Task: estimate the DFT-PBEsol result for the silver cadmium carbide AgCdC₁₂ in P6/mmm.
Answer: density of states within about 0.4 eV of the Fermi level 0.078 states/eV per atom

Q: What does SevenNet-l3i5 (machine-learned potential) give for NbSe₂F in P2₁2₁2₁?
A: The elastic Debye temperature is 133.4 K.

Q: What does DFT (r2SCAN) give for Co (cobalt) in Fm-3m?
A: The density of states within about 0.2 eV of the Fermi level is 0.647 states/eV per atom, the mean Fermi velocity is 5.390 10⁵ m/s, the spin polarisation near the Fermi level is -60.84 % and the largest spin moment on one atom is 1.874 μB.
As measured, Co (cubic close-packed (fcc), nanocrystalline, Fm-3m) has an ordered moment of 1.8 μB (film, 21.6 nm, for Co, 300 K, SQUID magnetometry).

Q: What does PET-OMat-S (machine-learned potential) give for La2AlFeO6 in P4/mmm?
A: The bulk modulus is 128 GPa.

Task: estimate the DFT-PBEsol result for Cu3In2AlO6 in C2/m (+3% biaxial strain in the (010) plane).
Answer: volume 12.8 Å³/atom

Q: What does DFT (r2SCAN) give for NaCl-type lithium hydride (-3.6% (111) biaxial strain)?
A: The computed band gap is 3.59 eV.

Q: What does GFN1-xTB (tight binding) give for the lead tin telluride Pb₃SnTe₄ in P4/mmm (-2.4% (001) biaxial strain)?
A: The volume is 27.4 Å³/atom.

Task: estimate the PET-OMAD-S (machine-learned potential) result for MgGeN₂ (magnesium germanium nitride) in P3m1.
Answer: formation energy -0.49 eV/atom

Q: What does MACE-MPA-0 (machine-learned potential) give for Nb₂Zr₂HfC₂N₃ in Imm2?
A: The volume is 11.9 Å³/atom.

Q: What does HSE06@PBE give for KH₂PO₃Te in Cm (ε_[010] = +1.2%, uniaxial)?
A: The computed smallest direct gap is 4.143 eV.

Task: estimate the DFT-PBE result for the yttrium cadmium bismuth oxide YCd₄BiO₄ in P4/mmm.
Answer: volume 19.0 Å³/atom

Task: estimate the DFT-PBE result for SbAlNP in R3m (remark: without LO-TO splitting).
Answer: highest zone-center phonon 582 cm-1